Calculated properties

Formula; Space group; Case; Method; Remark; Result; experiment
NaHBrI; Pm, no. 6; -; DFT (r2SCAN); doubtful; hole mass (harmonic mean over directions) 1.063 m_e; -
Be3Cd2Zn2Te7; R3m, no. 160; -; hybrid DFT (HSE06); -; computed band gap 2.19 eV; -
CaYPt2; P4/mmm, no. 123; -; DFT (r2SCAN); -; "resistivity times mean free path, ρλ (in the basal plane) 11.98 10⁻¹⁶ Ω m²; resistivity times mean free path, ρλ (along c) 11.18 10⁻¹⁶ Ω m²"; -
ReCoGe; P6_3/mmc, no. 194; -; hybrid DFT (HSE06); -; volume 12.6 Å³ per atom; -
CsHI2; I4/mcm, no. 140; -; DFT (PBEsol); -; bulk modulus 9 GPa; -
SrScS2Cl; C2/m, no. 12; -; SCAN+rVV10; -; computed band gap 2.32 eV; -
Ti2TaVGe2; P-4m2, no. 115; on the lattice of Ti2ZrVGe2; hybrid DFT (HSE06); -; density of states within about 0.2 eV of the Fermi level 0.490 states/eV per atom; -
Rb2PdHg2Cl8; C2/m, no. 12; +1.5% shear strain between [010] and [001]; hybrid DFT (HSE06); -; computed band gap 3.37 eV; -
SnZr3STe7; P3m1; -; HISS+SOC; -; density of states within about 0.4 eV of the Fermi level 0.146 states/eV per atom; -
Ta3N5; Cmcm; -; DFT (r2SCAN); -; formation energy -1.27 eV per atom; formation enthalpy -849.8 kJ/mol (powder, high-temperature oxide melt drop solution calorimetry)
NbCuZn2; Cmmm; -; DFT (PBEsol); -; volume 13.9 Å³ per atom; -
ramsdellite TiO2; Pnma; +1.2% biaxial strain in the (100) plane; DFT (PBEsol); -; "lowest optical phonon at the zone centre (negative if imaginary) 50.34 cm⁻¹; mean electronic relative permittivity 6.304; long-wavelength refractive index (mean over directions) 2.511"; "unstrained TiO2 (P42/mnm): electronic permittivity 6.34 (average over crystal directions); unstrained TiO2 (phase not stated): refractive index 2.71 (average index)"
LaRu2AsP; I4mm, no. 107; -; DFT (r2SCAN); -; computed band gap 0.00 eV; -
Ba2SrHf2O7; I4/mmm, no. 139; -; WC; -; electron effective mass 0.48 electron masses; -
Zn8Se5Te3; P3m1, no. 156; -; HISS; -; computed smallest direct gap 1.798 eV; -
SnHgSeTe; Pmc2_1, no. 26; -; r2SCAN+rVV10; -; volume 27.9 Å³ per atom; -